Hf2Sr2SiCl5 in Immm, orthorhombic, +0.5% biaxial strain in the (010) plane
functional: DFT (PBEsol)
volume: 23.7 Å³/atom

CoB in Cmcm, orthorhombic, +2.4% uniaxial strain along [100], other dimensions held
functional: PET-OMat-S (machine-learned potential)
lowest optical phonon at the zone centre (negative if imaginary): 165.7 cm⁻¹

GaAlCs2S4 in C2, monoclinic, -1.2% biaxial strain in the (001) plane
functional: DFT (PBEsol)
electron effective mass: 0.37 m_e

Ge-I
functional: Tersoff (force field)
volume: 22.6 Å³/atom
measured: volume 22.64 Å³/atom (298 K, diffraction)

Ta3HfSi4 in Pmma, orthorhombic
functional: DFT-LDA
formation energy: -0.35 eV/atom

Al2GaYN4 in P3m1, trigonal
functional: B3LYP
calculated band gap: 3.45 eV

R-phase FeBiO3, -1.6% uniaxial strain along [0001]
functional: DFT (PBE)
remark: not the ground state
lattice constant a: 5.571 Å
lattice constant c: 13.62 Å
density: 8.511 g/cm³
mean distance to the nearest neighbour: 2.057 Å
shortest distance from O to its first shell of neighbours: 1.980 Å
longest distance from O to its first shell of neighbours: 2.037 Å
measured: unstrained FeBiO3 (R3c): density 8.38 g/cm³ (bulk); unstrained FeBiO3 (R3c): a = 5.58, c = 13.857 Å (powder X-ray diffraction)

SnRu2Sr3O9 in P4/mmm, tetragonal
functional: MACE-MPA-0 (machine-learned potential)
formation energy: -2.03 eV/atom

ReTaS2Se2 in R3m, rhombohedral
functional: PBE+D3(BJ)
volume: 18.7 Å³/atom

AlScN2 in P4/mmm, tetragonal, -2% uniaxial strain along [100]
functional: GW (G₀W₀@PBE)
calculated band gap: 1.55 eV

Al3GaO6 in R3, rhombohedral
functional: DFT (PBE)
calculated band gap: 4.53 eV
measured: Al3GaO6 (alloy, R-3c): band gap 7.88 eV (film, XPS energy-loss onset)

NaSbTe2 in P3m1
functional: DFT (PBEsol)
remark: without LO-TO splitting
highest zone-center phonon: 181 cm-1